## intermetallic NiCu$_2$Zn (P4/mmm)
r2SCAN results
V/N: 11.5 Å³/atom
expt.: volume 12.01 Å³/atom (diffraction)

## Cu$_3$TiSe$_4$ (copper titanium selenide) (P-43m)
r2SCAN results
density: 5.17 g cm⁻³
decomposition energy ΔE$_d$ (compound minus competing phases): -18 meV atom⁻¹
cohesive energy (E$_{coh}$): 3.95 eV atom⁻¹
density of states at the Fermi energy: 1.10 per eV per atom

## Er3CuAl3Si2 (P-62m)
r2SCAN results
V/N: 18.5 Å³/atom

## Co$_8$Rh$_{15}$VS$_{32}$ (cobalt rhodium vanadium sulfide) (R-3m)
r2SCAN results
bulk modulus K: 104 GPa

## RbYTe$_2$ (rubidium yttrium telluride) (P6$_3$/mmc)
HSE06 results
calculated bandgap energy: 2.04 eV

## Zr3Ni4Si4 (Immm)
r2SCAN results
elastic shear modulus: 117 GPa
Young's modulus: 289 GPa

## SrMg3Ga2 (C2/m), (100) surface
r2SCAN results
work function: 3.41 eV

## ScWO4 (Cmmm)
r²SCAN+U results
elastic shear modulus: 102 GPa
Young's modulus: 264 GPa

## YGaTeO6 (P-31c), start: r²SCAN
G0W0 from r²SCAN results
lowest direct QP gap from one-shot GW starting from r2SCAN: 6.17 eV
direct QP gap minus fundamental QP gap (G_0W_0 from r2SCAN): 0.08 eV

## K$_6$PtSb$_2$ (potassium platinum antimonide) (R-3m)
r²SCAN+rVV10 results
V/N: 35.3 Å³/atom

## Ni7P4 (P-6m2)
r2SCAN results
E$_f$: -0.51 eV atom⁻¹

## Ca$_3$GaN$_3$ (calcium gallium nitride) (P2$_1$/c)
r2SCAN results
density: 3.71 g cm⁻³
decomposition energy ΔE$_d$ (compound minus competing phases): 16 meV atom⁻¹
cohesive energy (E$_{coh}$): 4.30 eV atom⁻¹